Simulation summary

| formula | symmetry | case | measured | method | remark | result |
|---|---|---|---|---|---|---|
| ThCN | C2/m | - | - | PBEsol | - | volume 16.5 Å³ per atom |
| ordered Ge0.5Si2.5N4 | I-4 | - | - | GFN1-xTB (tight binding) | - | mean electron effective mass 1.13 electron masses |
| La4SbBi3 | Pm-3m | - | - | AM05 | doubtful | longitudinal speed of sound in a polycrystal 3.149 km/s; transverse speed of sound in a polycrystal 1.547 km/s; elastic Debye temperature 158.2 K |
| potassium metal | Fm-3m | - | - | TPSS | - | density of states within about 0.2 eV of the Fermi level 0.760 states/eV per atom; mean Fermi velocity 8.103 10⁵ m/s |
| AlMo | P4/mmm | - | - | PET-OMat-S (machine-learned potential) | - | volume 15.3 Å³ per atom |
| HgZnSeTe | R3m | - | - | PBE+D3(BJ) | - | bulk modulus 46 GPa |
| Hg2HfSe4 | I-4 | - | - | LDA | - | volume 26.8 Å³ per atom |
| betaII-lithium orthovanadate | - | +0.75% (001) biaxial strain | unstrained Li3VO4 (Pmn21): static permittivity 6.65 (powder, microwave dielectric measurement) | PBEsol | - | static dielectric constant 6.8 |
| ordered Si0.5Ge0.125Sn0.375 | Cm | - | - | PBE | - | volume 26.2 Å³ per atom |
| Pd3Au2CoSn2 | Pmm2 | - | - | rVV10 | not the ground state | net magnetic moment 0.17 μB per atom |
| Cd2HgSeTe2 | I-4m2 | - | - | WC | - | theoretical band gap 0.00 eV |
| SnS2 | - | sheet, +4% uniaxial strain along a shortest lattice vector, other dimensions held | - | r²SCAN+D3(BJ) | - | ionization potential 7.20 eV |
| ordered Sn0.2Si0.8C | R3m | [1-100]–[0001] shear strain: +1.5% | - | PBE | - | theoretical band gap 1.03 eV |
| Pr2ZnTiO6 | Fm-3m | - | - | PBEsol | - | volume 11.6 Å³ per atom |
| AuCu3-type YIn3 | - | - | - | WC | - | density of states within about 0.2 eV of the Fermi level 0.441 states/eV per atom; mean Fermi velocity 7.316 10⁵ m/s |
| GeSiO4 | P321 | - | - | PBE | doubtful | hole mass (harmonic mean over directions) 2.164 m_e |
| Mo2As2O | R-3m | - | - | r2SCAN | - | volume 20.0 Å³ per atom |
| Fe4CoPt5 | P4/mmm | -2.25% strain along the [100] axis, no transverse cell relaxation | - | PBEsol | - | mean distance to the nearest neighbour 2.615 Å; shortest distance from Pt to its first shell of neighbours 2.615 Å; longest distance from Pt to its first shell of neighbours 2.676 Å |
| ordered In0.75Ga0.25P | Pmm2 | +3% (001) biaxial strain | In0.75Ga0.25P (P63mc): band gap 1.6 eV (nanostructure, 10 K, photoluminescence assigned to band-to-band emission) | PBE+D3(BJ) | - | theoretical smallest direct gap 0.574 eV |
| CuBiNF | P3m1 | on the lattice of CuInNF | - | BLYP | doubtful: the gap is so narrow that the bands may be crossed or inverted | theoretical smallest direct gap 0.394 eV |
| rocksalt niobium monocarbide | Fm-3m | +1.6% (001) biaxial strain | unstrained NbC (Fm-3m): volume 11.16 Å³/atom (diffraction) | SevenNet-0 (machine-learned potential) | - | volume 11.7 Å³ per atom |
| NbSi3C4 | P3m1 | - | - | MACE-MPA-0 (machine-learned potential) | - | volume 11.4 Å³ per atom |
| titanium tetrabromide | C2/c | -2.4% (001) biaxial strain | - | PBE | - | hole mass (harmonic mean over directions) 0.876 m_e |
| RuCoNi2Si8 | P4mm | +0.5% biaxial strain in the (001) plane | - | PBE | - | strain normal to the (001) plane -0.610 % |
| Zr2V3W4Mo | Cmm2 | +3% uniaxial strain along [010] | - | MACE-MPA-0 (machine-learned potential) | - | volume 16.6 Å³ per atom |
| TaNb2N3 | R32 | -1% biaxial strain in the (0001) plane | - | PBEsol | - | volume 10.5 Å³ per atom |
| wurtzite copper iodide | P6_3mc | uniaxial [0001] strain of +3% | - | PBE | - | energy relative to the unstrained cell 4.491 meV/atom; uniaxial stress, positive in tension 1.762 GPa |
| CsCl-type rubidium iodide | - | +2% (001) biaxial strain | unstrained RbI (Fm-3m): volume 49.47 Å³/atom (diffraction) | PBEsol | - | volume 42.6 Å³ per atom |
| ordered Mg0.5Zn0.5O | Pmn2_1 | - | - | PET-MAD-S 1.6 (machine-learned potential) | - | volume 11.8 Å³ per atom |
| ordered Ba0.5Ca0.5Sb2 | Pm | +1.6% (001) biaxial strain | - | PBE | - | lattice constant a 4.939 Å; lattice constant b 4.443 Å; lattice constant c 9.361 Å; density 5.518 g/cm³; mean distance to the nearest neighbour 3.127 Å; shortest distance from Ca to its first shell of neighbours 3.326 Å |
| SrHfC3N6 | R3 | +0.75% shear strain between [0001] and [1-100] | - | PET-OMAD-S (machine-learned potential) | - | energy relative to the unstrained cell 0.063 meV/atom; shear stress 0.174 GPa |
| FeCo4 | I4/mmm | uniaxial [100] strain of +1% | - | LDA | - | theoretical band gap 0.00 eV |